AlGaN2 (space group P3m1)
functional: WC
computed lowest direct band-gap energy E_dir: 2.811 eV

NiPtAu2 (space group P-6m2), on the lattice of PdPtAu2
functional: GGA-PBE
DOS near EF (about ±0.2 eV): 1.083 states/eV per atom
Fermi velocity averaged over the Fermi surface: 3.310 10⁵ m/s
spin polarization around the Fermi energy: -57.19 %
largest on-site spin moment: 0.501 μ_B

Ni6Sn2BiSb (space group Pmm2)
functional: r²SCAN
enthalpy of formation: -0.04 eV/atom

ZnMgO2 (space group P3m1)
functional: GW (G₀W₀@PBE)
computed E_gap: 3.71 eV
expt.: Mg0.5Zn0.5O (alloy): band gap 4.5 eV (film)

BaCa2Ti3O9 (space group Cmmm), at 6 GPa
functional: rigid-ion Morse (force field)
atomic volume: 11.5 Å³/atom

InScN2 (space group P4/mmm), +3% uniaxial strain along [001], other dimensions held
functional: GGA-PBEsol
lowest zone-center optical phonon frequency (negative if imaginary): 118.3 cm⁻¹

MnSe (space group I-4m2)
functional: HSE03
magnetization M: 0.00 μB/atom

TaCu3As2I2 (space group Cmm2), -0.75% biaxial strain in the (010) plane
functional: GGA-PBE
harmonic average of the effective mass of holes over crystal directions: 0.421 m_0

Ni3Lu2B6 (space group Cmmm)
functional: GGA-PBE
atomic volume: 10.2 Å³/atom
expt.: volume 10.29 Å³/atom (diffraction)

Sn2KCsCl6 (space group P4/mmm), on the lattice of CsRbSn2Cl6
functional: GGA-PBEsol
average nearest-neighbour interatomic distance: 2.966 Å
mean distance d_avg of the 12 nearest atoms from the K site: 3.849 Å

3C-SiC
functional: GGA-PBE
ΔE (vs. P3m1 phase): -0.32 meV per atom

PtHfS2Se2, free-standing 2D crystal, +3.2% biaxial strain in its plane
functional: DFT-LDA
remark: doubtful
conduction band minimum below the vacuum level: 5.50 eV